Calculated properties

Experiment gives Fe3Y (R-3m) an ordered moment of 1.77 μB (polycrystal, for Fe, 2 K, mean over Fe sites). Calculations on Fe3Y (R-3m) with DFT (LDA) yield a spin magnetic moment of Y of 0.16 μ_B and a spin magnetic moment of Fe of 1.71 μ_B.
Experimentally, YFe2 (Fd-3m) has an ordered moment of 1.77 μB (MgCu2 type, for Fe). Calculations on C15 YFe2 (Fd-3m) with r²SCAN+D3 yield a spin magnetic moment of Y of 0.55 μ_B and a spin magnetic moment of Fe of 2.55 μ_B.